{"formula": "ordered Cd0.5Zn0.5S", "sg": "Ima2", "case": "biaxial ε∥ = -3%, (100) plane", "xc": "r2SCAN+rVV10", "me* [m0]": 0.17}
{"formula": "ZnSnN2", "sg": "R3m", "case": "biaxial ε∥ = +1%, (0001) plane", "xc": "PBEsol", "calculated energy band gap [eV]": 0.00}
{"formula": "Ag3NaCl2Br2", "sg": "R-3m", "case": "under 1 GPa pressure", "xc": "HSE06", "calculated direct gap Eg,dir [eV]": 2.643}
{"formula": "Hf4N3", "sg": "I4/mmm", "case": "biaxial ε∥ = -0.5%, (001) plane", "xc": "r2SCAN", "lattice strain perpendicular to the (001) planes [%]": 0.346}
{"formula": "PtNiAl2", "sg": "P4/mmm", "xc": "optB88-vdW", "lowest zone-center optical phonon frequency (negative if imaginary) [1/cm]": 91.74}
{"formula": "La2BiInO6", "sg": "P-6m2", "xc": "HSE06@PBE", "calculated direct gap Eg,dir [eV]": 3.726}
{"formula": "Ba2CaTi3O9", "sg": "P-3m1", "case": "cell parameters taken from Ba2SrTi3O9", "xc": "PBEsol", "me* [m0]": 0.56}
{"formula": "ordered BaZr0.5Ti0.5O3", "sg": "Fm-3m", "xc": "r2SCAN", "remark": "doubtful: it includes the strain energy of another functional's geometry", "formation enthalpy [eV atom⁻¹]": -3.52}
{"formula": "ZB GaAs", "xc": "HSE06", "calculated direct gap Eg,dir [eV]": 0.923, "expt.": "band gap 1.42 eV (zincblende, 300 K, spectroscopic ellipsometry)"}
{"formula": "Ca3Zn2O5", "sg": "R-3m", "xc": "LDA", "remark": "doubtful: it includes the strain energy of another functional's geometry", "formation enthalpy [eV atom⁻¹]": -2.74}
{"formula": "bcc Ti", "xc": "PET-OMat-S (machine-learned potential)", "mean atomic volume [Å³ per atom]": 17.2, "expt.": "volume 17.68 Å³/atom (298 K, diffraction)"}
{"formula": "ordered ScGa0.5Al0.5O3", "sg": "Cm", "xc": "LDA", "calculated energy band gap [eV]": 4.03}
{"formula": "InGaNAs", "sg": "R3m", "xc": "LDA", "remark": "doubtful: it includes the strain energy of another functional's geometry", "formation enthalpy [eV atom⁻¹]": -0.19}
{"formula": "ordered Sn0.25Si0.75", "sg": "R3m", "case": "uniaxial strain ε = +1.5% along [11-20]", "xc": "PBEsol", "energy relative to the unstrained structure [meV/atom]": 1.847, "longitudinal stress in uniaxial tension (+) or compression (−) [GPa]": 1.669}
{"formula": "hexagonal Laves phase TiFe2", "case": "biaxial ε∥ = -1.5%, (0001) plane", "xc": "AM05", "N(E) within ~0.4 eV of EF [states/eV per atom]": 1.294, "spin polarization near the Fermi level [%]": -6.42, "maximum spin magnetic moment on a single atom [μ_B]": 0.844, "expt.": "TiFe2 (P63/mmc): ordered moment 1.4 μB (for Fe, the largest, on the 6h site, at 4 K)"}
{"formula": "CeIr5", "sg": "P6/mmm", "xc": "LDA", "N(E) within ~0.2 eV of EF [states/eV per atom]": 1.271}